DFT results

| Compound | Symmetry | System | Method | Remark | Result | expt. |
|---|---|---|---|---|---|---|
| In<sub>3</sub>AlN<sub>2</sub>P<sub>2</sub> | P3m1, no. 156 | on the lattice of Ga3AlN2P2 | DFT (PBEsol) | - | mean distance to the nearest neighbour 2.095 Å; mean distance from the In site to its first shell of neighbours 2.065 Å | - |
| HfSiTe | - | sheet, +1% biaxial strain in its plane | r2SCAN meta-GGA | without LO-TO splitting | highest zone-center phonon frequency 329 cm-1 | - |
| VPBr | P-6m2, no. 187 | on the lattice of TaPBr | r2SCAN meta-GGA | - | calculated band gap 0.00 eV | - |
| SnCdO<sub>2</sub> | P4mm, no. 99 | at 4 GPa | PBE+D3(BJ) | - | lattice constant a 3.887 Å; lattice constant c 4.041 Å; density 7.156 g/cm³; mean distance to the nearest neighbour 2.187 Å | - |
| A15 Mo3Os | Pm-3n | +1.2% biaxial strain in the (001) plane | PET-OMat-S (machine-learned potential) | without LO-TO splitting | highest zone-center phonon frequency 264 cm-1 | - |
| cuprostibite (Cu<sub>2</sub>Sb) | - | - | DFT (PBE) | - | density of states within about 0.2 eV of the Fermi level 0.316 states/eV per atom | - |
| LiLa<sub>4</sub>AuO<sub>8</sub> | Cmmm, no. 65 | +3% uniaxial strain along [001] | PET-OMat-S (machine-learned potential) | - | volume 15.2 Å³/atom | unstrained LiLa4AuO8 (Cmmm): volume 14.80 Å³/atom (diffraction) |
| GeFe<sub>2</sub>O<sub>4</sub> | I-42m, no. 121 | - | DFT (PBE) | not the ground state | density of states within about 0.2 eV of the Fermi level 0.668 states/eV per atom; spin polarisation near the Fermi level -99.10 %; largest spin moment on one atom 3.327 μB | GeFe2O4 (Fd-3m): ordered moment 3 μB (for Fe, give or take 0.1, in a non-coplanar order with six propagation vectors, by neutron diffraction, on a single crystal) |
| Co2PtPd | P4mm | - | EAM (force field) | - | bulk modulus 209 GPa | - |
| Hf<sub>3</sub>ZrO<sub>8</sub> | Cmmm, no. 65 | at 7.5 GPa | r2SCAN meta-GGA | - | volume 10.4 Å³/atom | - |
| LiBiHf2O6 | P4/mmm | - | HSE06@PBE | - | calculated band gap 3.30 eV | - |
| Ti<sub>3</sub>Se<sub>2</sub>O<sub>4</sub> | C2, no. 5 | - | MACE-MPA-0 (machine-learned potential) | - | volume 25.2 Å³/atom | - |